Computed values

compound; space group; case; method; result; expt.
CoNi2Cu; P4mm; -1% isotropic strain within the (001) plane; GGA-PBE; volume 11.0 Å³ per atom; -
BaSe3; P-421m; ε_[100] = -1.5%, uniaxial; GGA-PBEsol; calculated smallest direct gap 0.942 eV; unstrained BaSe3 (P-421m): smallest direct gap 1.7 eV (powder, optical absorption edge)
ordered Ga0.5Al0.5N; P3m1; +2% [0001] uniaxial strain, lateral dimensions fixed; GW (G0W0 from PBE); calculated band gap 3.89 eV; -
Si2GeO6; C222; +1.2% isotropic strain within the (100) plane; SevenNet-l3i5 (machine-learned potential); volume 15.1 Å³ per atom; -
La3ScO6; P3m1; -; GGA-PBE; formation energy -3.37 eV per atom; -
HfTaNbC3; P-3m1; P-3m1 order with 33% unlike pairs; GGA-PBE; "density 11.61 g/cm³; mean distance to the nearest neighbour 2.254 Å; lattice constant a 3.201 Å; lattice constant c 15.74 Å"; -
ZrSiGeO6; P2; -; MACE-MPA-0 (machine-learned potential); formation energy -2.62 eV per atom; -
h-BN; -; biaxially strained by +2% in the (0001) plane, cell otherwise fixed; rev-vdW-DF2; "energy relative to the unstrained cell 22.59 meV/atom; mean in-plane stress, positive in tension 19.66 GPa"; -
LaIrIn5; P4/mmm; -; r²SCAN; density of states within about 0.2 eV of the Fermi level 0.304 states/eV per atom; -
CdZnSe2; Cm; -; GLLB-SC; calculated smallest direct gap 1.778 eV; CdZnSe2 (alloy, F-43m): band gap 2.1 eV (experimental value quoted from Adachi's 2009 compilation)
LaN; Fm-3m; on the lattice of TmN; GGA-PBE; "mean distance to the nearest neighbour 2.413 Å; mean distance from the La site to its 6 nearest neighbours 2.413 Å"; -
C14 SrMg2; -; -; GGA-PBEsol; volume 30.4 Å³ per atom; volume 31.40 Å³/atom (diffraction)